| Compound | Symmetry | Case | experiment | Functional | V/N [A^3/atom] |
|---|---|---|---|---|---|
| F4 Fe1 V1 | P2₁/c | - | - | r²SCAN+U | 12 |
| 1T-zirconium disulphide | - | - | - | GGA-PBE | 27 |
| Na1 P1 Zn1 | P6₃/mmc | - | - | HSEsol | 20 |
| Al1 B4 O12 Sc3 | R32 | - | - | GGA-PBE | 10 |
| GdBiI6 | R-3 | - | - | r²SCAN+rVV10 | 41 |
| Be4 Fe1 Nb1 | Cmmm | - | - | r²SCAN | 10 |
| Ca1 Mn1 Si1 | I4/mmm | - | Ca1 Mn1 Si1 (P4/nmm): volume 20.82 Å³/atom (diffraction) | r²SCAN | 20 |
| magnesium gallium sulfide (MgGa₂S₄) | P3̄m1 | - | MgGa2S4 (C2/c): volume 20.81 Å³/atom (diffraction) | r²SCAN+rVV10 | 21 |
| Al1 Co1 O6 W1 | P312 | - | - | r²SCAN | 9 |
| Mg1 S4 Ta2 | Pnnm | - | - | r²SCAN | 18 |
| La2 Ni1 O6 Zn1 | R3̄ | - | - | r²SCAN+U | 12 |
| spinel mercury chromite | - | - | volume 11.53 Å³/atom (293 K, diffraction) | GGA-PBE | 12 |
| Th6MgZnC2 | Fm-3m | - | - | r²SCAN | 26 |
| Ba5W2O11 | P1 | - | - | r²SCAN | 18 |
| CsCl-type thallium monoiodide | - | - | volume 36.99 Å³/atom (diffraction) | HSE06+D3 | 35 |
| As1 S2 Sb2 | C2/m | - | volume 24.04 Å³/atom (diffraction) | GGA-PBE | 26 |
| B4 Fe3 Mn1 | Pmc2₁ | - | - | GGA-PBE | 8 |
| B2 TiOs | Pm-3m | - | volume 14.47 Å³/atom (diffraction) | r²SCAN | 15 |
| Mn3Cr2S6 | P-3m1 | - | - | r²SCAN | 18 |
| LiFe(PO4)(OH) | P-1 | - | volume 9.71 Å³/atom (293 K, diffraction) | r²SCAN+rVV10 | 10 |
| Mn1 O2 Ra1 | Cmce | - | - | r²SCAN+U | 18 |
| K3Mn2Sn2 | P6/mmm | - | - | r²SCAN | 51 |
| calcium dibromide (CaBr₂) | C2/c | - | CaBr2 (Pnnm): volume 32.74 Å³/atom (diffraction) | r²SCAN | 35 |
| At6 Fr2 Te1 | Fm3̄m | - | - | r²SCAN+rVV10 | 48 |
| Na2Cr2SiO6 | Cm | - | - | GGA-PBE | 11 |
| Ag3 Na1 Te2 | P3̄m1 | - | - | HSEsol | 31 |
| tungsten(VI) oxytetrafluoride (WOF₄) | P1̄ | - | WOF4 (C2/m): volume 14.86 Å³/atom (diffraction) | r²SCAN+D4 | 14 |
| Ge2 Hf3 O10 | P1 | spin-paired calculation | - | GGA-PBE | 12 |
| Fe1 O6 V2 | P4₂/mnm | - | - | r²SCAN | 10 |
| K2AgNiF6 | P4/mbm | - | - | r²SCAN+U | 14 |
| GdFeO3-type cesium europium tribromide | - | - | volume 40.32 Å³/atom (299 K, diffraction) | GGA-PBE | 42 |
| Ca1 K1 P1 | P6₃/mmc | - | - | r²SCAN | 25 |